We ran r2SCAN+D3(BJ) on arsenic dioxide [Pmna, #53] (under 6 GPa) and found that its lattice constant a is 5.953 Å, its lattice constant b is 4.839 Å, its lattice constant c is 5.001 Å, its density is 4.930 g/cm³, its mean distance to the nearest neighbour is 1.772 Å and its shortest distance from As to its first shell of neighbours is 1.765 Å.
When Cu₄Cd₃SnBi₄ [P4̄3m, #215] is calculated with r2SCAN meta-GGA, the lattice constant a is 6.513 Å, the density is 9.291 g/cm³ and the mean distance to the nearest neighbour is 2.812 Å.
When magnesium metagermanate [P2₁/m, #11] (under 4 GPa) is calculated with HSE06+D3, the lattice constant a is 5.500 Å, the lattice constant b is 2.948 Å, the lattice constant c is 7.089 Å, the density is 4.247 g/cm³, the mean distance to the nearest neighbour is 1.775 Å and the shortest distance from O to its first shell of neighbours is 1.707 Å. Experimentally, MgGeO3 (ilmenite, R-3) at ambient pressure has a density of 4.97 g/cm³.
When A15 Ti3Ir [Pm-3n] is calculated with r2SCAN meta-GGA, the lattice constant a is 4.996 Å, the density is 8.944 g/cm³, the mean distance to the nearest neighbour is 2.572 Å, the shortest distance from Ir to its first shell of neighbours is 2.793 Å and the longest distance from Ir to its first shell of neighbours is 2.793 Å. Experiment gives it a = 5.009 Å (A15).
We ran DFT (PBEsol) on Ag₂Sn₂Te₃ [P2₁/c, #14] and found that its lattice constant a is 6.558 Å, its lattice constant b is 9.058 Å, its lattice constant c is 7.407 Å, its density is 7.412 g/cm³, its mean distance to the nearest neighbour is 2.861 Å and its β of the conventional cell is 121.6 °.
When Fe6Co2MnNi [P4mm] (P4mm order with 0% unlike pairs) is calculated with DFT (PBEsol), the lattice constant a is 2.794 Å, the lattice constant c is 14.02 Å, the density is 8.594 g/cm³ and the mean distance to the nearest neighbour is 2.414 Å.
We ran r2SCAN meta-GGA on Ir₃Se₂Te₄ [C2/m, #12] and found that its lattice constant a is 19.57 Å, its lattice constant b is 3.941 Å, its lattice constant c is 5.281 Å, its density is 10.16 g/cm³, its mean distance to the nearest neighbour is 2.577 Å and its β of the conventional cell is 92.40 °.
When Pb3CdSe4 [P4/mmm] is calculated with r2SCAN meta-GGA, the lattice constant a is 4.309 Å, the lattice constant c is 12.09 Å, the density is 7.767 g/cm³, the mean distance to the nearest neighbour is 2.918 Å, the shortest distance from Cd to its first shell of neighbours is 2.823 Å and the longest distance from Cd to its first shell of neighbours is 3.047 Å.
We ran DFT (PBEsol) on Mn₅Ga₂Al [I4/mmm, #139] (remark: not the ground state) and found that its lattice constant a is 3.771 Å, its lattice constant c is 13.71 Å, its density is 7.514 g/cm³ and its mean distance to the nearest neighbour is 2.530 Å.
When ordered Cd₀.₇₅Hg₀.₂₅Te [Fmm2, #42] ([110] axis strained uniaxially by +1.5%) is calculated with HSE06 hybrid DFT, the lattice constant a is 9.280 Å, the lattice constant b is 9.413 Å, the lattice constant c is 13.01 Å, the density is 6.126 g/cm³, the mean distance to the nearest neighbour is 2.843 Å and the shortest distance from Cd to its first shell of neighbours is 2.843 Å.
We ran r2SCAN+D3(BJ) on C₈H₇NO₂ [P2₁, #4] and found that its lattice constant a is 4.196 Å, its lattice constant b is 6.942 Å, its lattice constant c is 11.76 Å, its density is 1.459 g/cm³, its mean distance to the nearest neighbour is 1.131 Å and its β of the conventional cell is 97.85 °.
When C₁₄H₈Se₂ [P2₁/c, #14] is calculated with r2SCAN+D3(BJ), the lattice constant a is 11.84 Å, the lattice constant b is 6.011 Å, the density is 2.014 g/cm³, the mean distance to the nearest neighbour is 1.226 Å and the β of the conventional cell is 108.2 °. As measured, C14H8Se2 (P21/c) has a = 12.037, b = 6.025, c = 8.42 Å (on the paper's own axes).